Within HSE06, the (110) face of SnCdSb2 (space group I-42d) (4.6 Å thick film) is found to have a computed band gap of 1.2 eV.
The (010) face of Al2Ti (space group Pmmn) (7.5 Å thick film) was studied in r2SCAN, where its density of states within about 0.2 eV of the Fermi level equals 0.698 states/eV per atom.
The (100) face of AuNi2Zr2 (space group P4/mbm) (10.4 Å thick film) was studied in r2SCAN, where its computed band gap equals 0.0 eV.
MgSi2O5 (space group Cmcm) was studied in HSE12s, where its computed band gap equals 6.7 eV.
Within LDA, a neutral F interstitial in PtNiF2 (space group R-3m) (36-atom cell) is found to have a density of states within about 0.4 eV of the Fermi level of 0.835 states/eV per atom, a spin polarisation near the Fermi level of -16.41 %, a net spin moment of the cell of 18.07 μB and a largest spin moment on one atom of 1.578 μB.
In the lab, GdP5 (P21/m) shows a = 4.928, b = 9.446, c = 5.37 Å (diffraction structure determination, on the paper's own axes). Within PBEsol, GdP5 (space group P21/m) is found to have a lattice constant a of 4.836 Å, a lattice constant b of 9.407 Å and a lattice constant c of 5.331 Å.
A Zn(Mo) center (site 1 of 2) in molybdenum mononitride (space group P63/mmc) (6.25% Zn-doped) was studied in HSE06, where its density of states within about 0.4 eV of the Fermi level equals 0.272 states/eV per atom.
Within BEEF-vdW, Mn2WReTa4 (space group Pmm2) is found to have an energy of formation of -0.2 eV/atom.